Simulation summary

wurtzite zinc selenide | MACE-MPA-0+D3(BJ) (machine-learned potential) | volume 22.9 Å3/atom; vs measured: volume = 22.39 Å³/atom (diffraction)
Ag2CoCu in Pmm2 | SevenNet-0 (machine-learned potential) | volume 15.0 Å3/atom
ClGeSb in P3m1 | DFT-PBE | volume 27.7 Å3/atom
zirconium germanate (ZrGeO4) in C2/m | DFT-PBEsol | volume 12.9 Å3/atom; vs measured: ZrGeO4 (I41/a): volume = 10.41 Å³/atom (diffraction)
CuPtZr2 in P4/mmm | PET-OMat-S (machine-learned potential) | volume 18.1 Å3/atom
ordered Ba0.5Sr0.5HfO3 in P4/mmm, uniaxial strain ∥ [001]: +1.2% | DFT-PBEsol | volume 14.1 Å3/atom
Cd2PCl in P3m1 | PBE+D4 | volume 28.2 Å3/atom
As3In2NSc2 in I4/mmm | DFT-r2SCAN | volume 19.8 Å3/atom
CdHgSe2 in P3m1 | DFT-PBEsol | volume 28.6 Å3/atom
MoRu11 in Pmm2, uniaxial strain ∥ [100]: +2% | MS2 | volume 13.5 Å3/atom
cubic PTO | SCAN | volume 12.2 Å3/atom; vs measured: PbTiO3 (P4mm): volume = 12.63 Å³/atom (diffraction)
rocksalt tantalum carbide in Fm-3m, 10 GPa | PET-OMAD-S (machine-learned potential) | volume 10.6 Å3/atom; vs measured: TaC (Fm-3m) at ambient pressure: volume = 11.04 Å³/atom (diffraction)
CaCH2O3Cl in C2/m, -1% biaxial strain in the (001) plane | SevenNet-l3i5 (machine-learned potential) | volume 12.2 Å3/atom; vs measured: unstrained CaCH2O3Cl (C2/m): volume = 11.88 Å³/atom (diffraction)
beta-tridymite SiO2 in P63/mmc, -0.8% uniaxial strain along [0001] | DFT-PBEsol | volume 17.1 Å3/atom; vs measured: unstrained SiO2 (P63/mmc): volume = 15.23 Å³/atom (diffraction)
L12 ScGa3 in Pm-3m | vdW-DF-C09 | volume 16.9 Å3/atom; vs measured: volume = 17.17 Å³/atom (diffraction)
C4CrTi6Zr in P-6m2 | DFT-PBE | volume 13.1 Å3/atom
Ti3MoSi3Ge in Pm, -2% uniaxial strain along [100] | PET-MAD-S 1.6 (machine-learned potential) | volume 15.0 Å3/atom
AgO2 in Fd-3m | DFT-PBE | volume 15.8 Å3/atom
CHgNi3 in Pm-3m | DFT-PBE | volume 11.7 Å3/atom
ordered Zr0.4Hf0.6N in R-3m | PET-OMat-S (machine-learned potential) | volume 11.8 Å3/atom
GeSi2O6 in C2 | CHGNet 0.3.0+D3(BJ) (machine-learned potential) | volume 13.1 Å3/atom
Mg2PI in P3m1 | PBE+D3+SOC | volume 25.5 Å3/atom
cesium hexachlorogermanate (Cs2GeCl6) in Fm-3m | MACE-MPA-0 (machine-learned potential) | volume 33.5 Å3/atom; vs measured: volume = 29.56 Å³/atom (diffraction)
alpha-gallium(III) oxide, +2.4% isotropic strain within the (0001) plane | PET-OMat-S (machine-learned potential) | volume 10.4 Å3/atom; vs measured: unstrained Ga2O3 (C2/m): volume = 10.44 Å³/atom (273 K, diffraction)